With PET-MAD-S 1.6 (machine-learned potential), we obtain for the (112̄0) surface of Hf₂GaN in R3̄m (slab thickness = 9.5 Å) a surface energy of 2.15 J/m^2.

Calculations on the (010) surface of Ag₂CdSiS₃Te in Cm (slab thickness = 3.9 Å) with r2SCAN+SOC (remark: doubtful: it includes the strain energy of another functional's geometry) yield a surface energy of 0.40 J/m^2.

Calculations on In substituting for Rh in WRh3 in P63/mmc (1 in 18) with r2SCAN+SOC (remark: doubtful: it includes the strain energy of another functional's geometry) yield a ΔE_sub of 1.09 eV.

Calculations on Cu substituting for Ca in cubic antiperovskite Ca3GeO in Pm-3m (1 in 21) with PET-OMat-S (machine-learned potential) yield a ΔE_sub of 2.48 eV.

Calculations on the (112̄0) surface of Co₅Pd₃ in R3m (slab thickness = 6.5 Å) with PBEsol yield a DOS near EF (about ±0.2 eV) of 1.153 states/eV per atom, a spin polarization near EF of -65.10 % and a largest on-site spin moment of 2.081 μB.

With revTPSS, we obtain for silver replacing silicon in Ru₂Si in Pnma (sublattice concentration 1/8) (remark: doubtful: it includes the strain energy of another functional's geometry) a ΔE_sub of 4.25 eV.

Calculations on arsenic replacing sulfur (site 2 of 3) in Cd₅S₃Te₂ in Cm (sublattice concentration 1/9) with HSE06 yield a theoretical HOMO-LUMO energy gap ΔEHL of 0.000 eV.

Calculations on the (010) surface of Ag₃SeF₂ in Immm (slab thickness = 10.3 Å) with HSE06 yield a DOS near EF (about ±0.2 eV) of 0.191 states/eV per atom.

With r2SCAN, we obtain for YbNi₄As₂ in P4₂/mnm an a-axis lattice constant of 7.209 Å, a c lattice constant of 3.700 Å, a calculated density of 9.630 g cm⁻³, a mean nearest-neighbour (NN) spacing of 2.439 Å and a shortest interatomic contact of 2.369 Å. Experiment gives it a = 7.204, c = 3.751 Å (powder X-ray diffraction).

With PBEsol+D3(BJ), we obtain for the (0001) surface of lithium arsenide in P6₃/mmc (slab thickness = 7.8 Å) an electron affinity of 1.41 eV.

With r2SCAN+SOC, we obtain for cadmium replacing tin in MgSc₂Sn in P4/mmm (sublattice concentration 1/8) a DOS near EF (about ±0.4 eV) of 0.890 states/eV per atom.

Calculations on L12 FePt₃ with PBEsol+DMFT yield a max. long-lived d moment (PM state) of 2.890 μB and a max. instantaneous d moment of 3.037 μB.

With PBEsol, we obtain for Hf3ZrN4 in P-6m2 a DOS near EF (about ±0.4 eV) of 0.244 states/eV per atom.

With r2SCAN, we obtain for K substituting for La in La2Pd4GaAl3 in C222 (1 in 6) a ΔE_sub of 2.45 eV.

Calculations on Rh6CoPt2 in C2/m with MACE-MPA-0 (machine-learned potential) yield an E_f of -0.01 eV/atom.

Calculations on a (001) film of TiMoAl₄ (~12 Å thick ({001} of the parent tetragonal lattice), outermost Ti replaced by Ni) with HSE06 yield a theoretical band gap of 0.00 eV.